First-principles data

* RbTbS2 in R-3m: r2SCAN bulk modulus K 47 GPa
* LaGaTeO6 in P-31c: r2SCAN bulk modulus K 146 GPa
* ScCr5Te9 in P6322: r²SCAN+rVV10 bulk modulus K 58 GPa
* scandium hafnium nitride Sc2Hf6N7 in Fm-3m: LDA bulk modulus K 259 GPa
* ZnBeSi2N4 in Pc: r2SCAN bulk modulus K 221 GPa
* intermetallic Ni2Zn3Sn2 in P63/mmc: r2SCAN bulk modulus K 97 GPa
* cesium niobium tungsten nitride CsNbWN4 in R-3m: r²SCAN+rVV10 bulk modulus K 49 GPa
* silver cadmium oxide Ag15Cd4O20 in R3: r2SCAN bulk modulus K 136 GPa
* Si41C39 in P-4: r2SCAN bulk modulus K 221 GPa
* BaLaMgSbO6 in Pc: PBEsol bulk modulus K 130 GPa
* cubic Laves phase HfW2: PBEsol bulk modulus K 234 GPa
* cobalt vanadium oxide Co3V2O8 in R-3m: r²SCAN+U bulk modulus K 139 GPa [experiment: Co3V2O8 (Cmce): bulk modulus 122 GPa (powder, high-pressure X-ray diffraction to 9.3 GPa)]
* terbium cadmium telluride Tb2CdTe4 in Fd-3m: r2SCAN bulk modulus K 45 GPa
* Li3CuAl4Si8O24 in P2: r2SCAN bulk modulus K 150 GPa
* lithium vanadium nitride LiV3N4 in P63/mmc: r2SCAN bulk modulus K 224 GPa
* Mg3Si4O10(O2) in P-1: r²SCAN+rVV10 bulk modulus K 63 GPa